Calculated properties

r2SCAN gives NiAs-type PdTe a cell volume per atom of 21.7 Å³ per atom. In experiments on PdTe (P63/mmc), the volume is 21.17 Å³/atom (diffraction).
PET-MAD-S 1.6 (machine-learned potential) predicts that N2 Si1 Ti1 (#129) has a cell volume per atom of 8.8 Å³ per atom.
PBEsol gives Be1 S2 Zn1 (#156) (biaxial ε∥ = -1.5%, (0001) plane) an out-of-plane strain normal to (0001) of 0.730 %.
PBEsol gives rock-salt KCl (Fm-3m) (remark: without LO-TO splitting) a maximum zone-center phonon frequency (no LO-TO splitting) of 139 cm^-1. Experiment gives KCl (Fm-3m) a highest zone-centre phonon of 145.4 cm⁻¹.